Computed values

When anticotunnite Rb2S is calculated with hybrid DFT (HSE06), the calculated band gap is 3.01 eV. When ScMnPt2 [P4/mmm] is calculated with DFT (r2SCAN), the calculated band gap is 0.00 eV. We ran QSGW on ZnInSbSe [R3m, no. 160] and found that its calculated band gap is 0.43 eV. In experiments on BaIn2Sb4 (Pnma), the band gap is 0.1 eV (approximate). When BaIn2Sb4 [Pnma, no. 62] is calculated with GW (G0W0 from HSE06), the calculated band gap is 0.61 eV. We ran hybrid DFT (HSE06) on Ca2Hf3O8 [C2/m, no. 12] and found that its calculated band gap is 5.82 eV. We ran hybrid DFT (HSE06) on K2Mg3SiP4 [C222, no. 21] and found that its calculated band gap is 1.96 eV. When CaInSb [P4/nmm, no. 129] is calculated with vdW-DF-cx, the calculated band gap is 0.00 eV. When Mg2V2O7 [C2/c, no. 15] is calculated with hybrid DFT (HSE06), the calculated band gap is 4.73 eV. When Ga3SiCN3 [Pm, no. 6] is calculated with hybrid DFT (HSE06), the calculated band gap is 3.85 eV. As measured, Sr2CaTeO6 (P21/c) has a band gap of 3.75 eV (monoclinic double perovskite, ceramic, UV-vis diffuse reflectance). When double perovskite Sr2CaTeO6 is calculated with DFT (r2SCAN), the calculated band gap is 4.33 eV. We ran hybrid DFT (HSE06) on Rb2K4Co2O5 [P42/mnm] and found that its calculated band gap is 2.94 eV. We ran hybrid DFT (HSE06) on Sn2O3 [R-3, no. 148] and found that its calculated band gap is 3.54 eV. When Rb2KMg3H9 [P63/mmc] is calculated with hybrid DFT (HSE06), the calculated band gap is 3.72 eV. We ran r2SCAN+rVV10 on PtSiSb [Pbca, no. 61] and found that its calculated band gap is 0.21 eV. We ran DFT (r2SCAN) on GaTi3N2 [P63/mmc] and found that its calculated band gap is 0.00 eV. When SnGeO4 [P2/c] is calculated with hybrid DFT (HSE06), the calculated band gap is 3.53 eV. We ran hybrid DFT (HSE06) on K2Ga2Sb2O7 [P-3m1, no. 164] and found that its calculated band gap is 4.42 eV. We ran hybrid DFT (HSE06) on BaZn2O3 [Cmc2_1, no. 36] and found that its calculated band gap is 3.55 eV. We ran DFT (r2SCAN) on MnFeO(PO4) [Pnma, no. 62] and found that its calculated band gap is 0.78 eV. When K3BAs2 [C2/c, no. 15] is calculated with evGW0, the calculated band gap is 2.89 eV. In experiments on In3AlP4 (alloy, P63mc), the band gap is 2.05 eV (nanostructure, 300 K, cathodoluminescence). We ran GW (G0W0 from HSE06) on In3AlP4 [P-43m] and found that its calculated band gap is 2.31 eV. We ran hybrid DFT (HSE06) on Rb2Sr(SeO4)2 [R-3m, no. 166] and found that its calculated band gap is 6.07 eV. When NH4AlF4 [P4_2/mbc, no. 135] is calculated with hybrid DFT (HSE06), the calculated band gap is 9.45 eV. When KMgCl3 [Pm-3m] is calculated with hybrid DFT (HSE06), the calculated band gap is 5.93 eV.